Simulation summary

α-tin monosulfide
functional: PET-OMAD-S (machine-learned potential)
remark: doubtful: it relaxed to a cell whose proportions differ from the given one's by over 8%
directionally averaged lattice thermal conductivity κL at 300 K: 1.799 W/(m·K)
mean κ_lat of the monoisotopic crystal at T = 300 K: 1.817 W/(m·K)
measured: thermal conductivity = 1.23 W/(m K) (polycrystal, 295 K, less the electrons' part, laser flash)

zinc aluminum selenide (P-42m)
functional: PET-OMat-S+D3(BJ) (machine-learned potential)
directionally averaged lattice thermal conductivity κL at 300 K: 10.73 W/(m·K)
κL (⊥ c, 300 K): 11.76 W/(m·K)
κph ∥ c at 300 K: 8.683 W/(m·K)
mean κ_lat of the monoisotopic crystal at T = 300 K: 11.31 W/(m·K)

In2BP3 (I-4m2), +3% uniaxial strain along [001]
functional: PET-OMAD-S (machine-learned potential)
directionally averaged lattice thermal conductivity κL at 300 K: 14.47 W/(m·K)
κL (⊥ c, 300 K): 16.73 W/(m·K)
mean κ_lat of the monoisotopic crystal at T = 300 K: 14.57 W/(m·K)

α-rhombohedral boron, uniaxial strain ε = +0.75% along [11-20]
functional: PET-OMAD-S (machine-learned potential)
directionally averaged lattice thermal conductivity κL at 300 K: 118.6 W/(m·K)
κL (⊥ c, 300 K): 102.5 W/(m·K)
κph ∥ c at 300 K: 150.7 W/(m·K)
mean κ_lat of the monoisotopic crystal at T = 300 K: 144.1 W/(m·K)
measured: unstrained B (phase not stated): thermal conductivity = 27 W/(m K) (crystalline); unstrained B (β, R-3m): thermal conductivity = 27.6 W/(m K) (300 K); unstrained B (β-rhombohedral, R-3m): thermal conductivity = 27.4 W/(m K) (298 K)

Al3PAsSb (C222), uniaxial strain ε = -3% along [010]
functional: PET-OMat-S (machine-learned potential)
directionally averaged lattice thermal conductivity κL at 300 K: 20.62 W/(m·K)
mean κ_lat of the monoisotopic crystal at T = 300 K: 20.88 W/(m·K)

beryllium chloride (I-42d)
functional: PET-OMat-S (machine-learned potential)
directionally averaged lattice thermal conductivity κL at 300 K: 4.169 W/(m·K)
κL (⊥ c, 300 K): 3.940 W/(m·K)
κph ∥ c at 300 K: 4.628 W/(m·K)
mean κ_lat of the monoisotopic crystal at T = 300 K: 4.266 W/(m·K)

zirconium germanate (I41/amd)
functional: PET-OMAD-S (machine-learned potential)
directionally averaged lattice thermal conductivity κL at 300 K: 13.58 W/(m·K)
κL (⊥ c, 300 K): 12.48 W/(m·K)
κph ∥ c at 300 K: 15.78 W/(m·K)
mean κ_lat of the monoisotopic crystal at T = 300 K: 13.82 W/(m·K)

magnesium zinc sulfide MgZn2S3 (P3m1), at 0.5 gigapascals
functional: r2SCAN meta-GGA
directionally averaged lattice thermal conductivity κL at 300 K: 17.53 W/(m·K)
κL (⊥ c, 300 K): 18.96 W/(m·K)
κph ∥ c at 300 K: 14.68 W/(m·K)
mean κ_lat of the monoisotopic crystal at T = 300 K: 18.29 W/(m·K)

ordered Ge0.125Si0.875 (R3)
functional: PET-OMat-S (machine-learned potential)
remark: metallic, and in good metals electrons carry most of the heat; the lattice part leaves out scattering by electrons, so may be too high
directionally averaged lattice thermal conductivity κL at 300 K: 15.50 W/(m·K)
κL (⊥ c, 300 K): 14.96 W/(m·K)
κph ∥ c at 300 K: 16.59 W/(m·K)
mean κ_lat of the monoisotopic crystal at T = 300 K: 16.19 W/(m·K)

lanthanum molybdenum nitride LaMoN3 (Ama2)
functional: DFT (PBEsol)
remark: doubtful
directionally averaged lattice thermal conductivity κL at 300 K: 2.043 W/(m·K)
mean κ_lat of the monoisotopic crystal at T = 300 K: 2.048 W/(m·K)

lithium bismuth antimonide Li6BiSb (P4/mmm)
functional: DFT (PBEsol)
directionally averaged lattice thermal conductivity κL at 300 K: 2.106 W/(m·K)
κL (⊥ c, 300 K): 2.079 W/(m·K)
κph ∥ c at 300 K: 2.159 W/(m·K)
mean κ_lat of the monoisotopic crystal at T = 300 K: 2.119 W/(m·K)

Al3P2As (Imm2), (001)-plane biaxial strain: -1.6%
functional: PET-OMAD-S (machine-learned potential)
directionally averaged lattice thermal conductivity κL at 300 K: 39.38 W/(m·K)
mean κ_lat of the monoisotopic crystal at T = 300 K: 39.38 W/(m·K)

ordered Mg0.75Zn0.25O (P-6m2), uniaxial strain ε = +1% along [11-20]
functional: r2SCAN meta-GGA
directionally averaged lattice thermal conductivity κL at 300 K: 29.46 W/(m·K)
κL (⊥ c, 300 K): 27.54 W/(m·K)
κph ∥ c at 300 K: 33.30 W/(m·K)
mean κ_lat of the monoisotopic crystal at T = 300 K: 30.71 W/(m·K)

wulfenite (PbMoO4) (I41/a), at 3 GPa
functional: PET-OMAD-S (machine-learned potential)
directionally averaged lattice thermal conductivity κL at 300 K: 1.924 W/(m·K)
κL (⊥ c, 300 K): 2.012 W/(m·K)
κph ∥ c at 300 K: 1.750 W/(m·K)
mean κ_lat of the monoisotopic crystal at T = 300 K: 1.931 W/(m·K)
measured: PbMoO4 (I41/a) at ambient pressure: thermal conductivity = 1.5 W/(m K) (same along a and c), thermal conductivity = 1.5 W/(m K) (along c); PbMoO4 (scheelite, I41/a) at ambient pressure: thermal conductivity = 1.5 W/(m K) (single crystal, 298 K)

sodium lithium niobium oxide NaLiNb2O4 (P-6m2), (2+2) SL
functional: PET-MAD-S 1.6 (machine-learned potential)
directionally averaged lattice thermal conductivity κL at 300 K: 14.44 W/(m·K)
κL (⊥ c, 300 K): 19.67 W/(m·K)
κph ∥ c at 300 K: 3.992 W/(m·K)
mean κ_lat of the monoisotopic crystal at T = 300 K: 14.51 W/(m·K)

rock-salt magnesium selenide (Fm-3m)
functional: PET-MAD-S 1.6 (machine-learned potential)
directionally averaged lattice thermal conductivity κL at 300 K: 10.71 W/(m·K)
mean κ_lat of the monoisotopic crystal at T = 300 K: 11.04 W/(m·K)

scandium silver oxide ScAgO2 (P63/mmc), (0001)-plane biaxial strain: +0.5%
functional: PET-OMAD-S (machine-learned potential)
directionally averaged lattice thermal conductivity κL at 300 K: 16.44 W/(m·K)
κL (⊥ c, 300 K): 14.19 W/(m·K)
κph ∥ c at 300 K: 20.95 W/(m·K)
mean κ_lat of the monoisotopic crystal at T = 300 K: 16.50 W/(m·K)

fluorite calcium fluoride
functional: DFT (PBEsol)
remark: doubtful: two programs disagree under PBEsol
directionally averaged lattice thermal conductivity κL at 300 K: 9.528 W/(m·K)
mean κ_lat of the monoisotopic crystal at T = 300 K: 9.575 W/(m·K)
measured: thermal conductivity = 9.7 W/(m K) (295 K, two-strip method)

magnesium zirconate (R3c)
functional: PET-OMAD-S (machine-learned potential)
directionally averaged lattice thermal conductivity κL at 300 K: 10.24 W/(m·K)
κL (⊥ c, 300 K): 10.05 W/(m·K)
κph ∥ c at 300 K: 10.61 W/(m·K)
mean κ_lat of the monoisotopic crystal at T = 300 K: 10.38 W/(m·K)

Hg4CdS5 (I-4m2)
functional: DFT (PBEsol)
remark: doubtful
directionally averaged lattice thermal conductivity κL at 300 K: 1.371 W/(m·K)
κL (⊥ c, 300 K): 1.461 W/(m·K)
mean κ_lat of the monoisotopic crystal at T = 300 K: 1.377 W/(m·K)

barium aluminum niobate (Fm-3m)
functional: PET-OMat-S (machine-learned potential)
directionally averaged lattice thermal conductivity κL at 300 K: 7.008 W/(m·K)
mean κ_lat of the monoisotopic crystal at T = 300 K: 7.033 W/(m·K)

B3N2P (I-4m2), -1.5% biaxial strain in the (110) plane
functional: r2SCAN meta-GGA
remark: doubtful
directionally averaged lattice thermal conductivity κL at 300 K: 207.2 W/(m·K)
κL (⊥ c, 300 K): 230.4 W/(m·K)
mean κ_lat of the monoisotopic crystal at T = 300 K: 230.5 W/(m·K)

cubic barium chloride (Fm-3m)
functional: DFT (PBEsol)
directionally averaged lattice thermal conductivity κL at 300 K: 3.129 W/(m·K)
mean κ_lat of the monoisotopic crystal at T = 300 K: 3.160 W/(m·K)

wurtzite cadmium sulfide (P63mc), uniaxial strain ε = -2% along [11-20]
functional: PET-OMAD-S (machine-learned potential)
directionally averaged lattice thermal conductivity κL at 300 K: 14.04 W/(m·K)
κL (⊥ c, 300 K): 13.15 W/(m·K)
κph ∥ c at 300 K: 15.80 W/(m·K)
mean κ_lat of the monoisotopic crystal at T = 300 K: 14.77 W/(m·K)
measured: unstrained CdS (P63mc): thermal conductivity = 16 W/(m K) (300 K); unstrained CdS (greenockite, P63mc): thermal conductivity = 14 W/(m K) (in the basal plane); unstrained CdS (wurtzite, P63mc): thermal conductivity = 0.2 W/(cm K) (along c)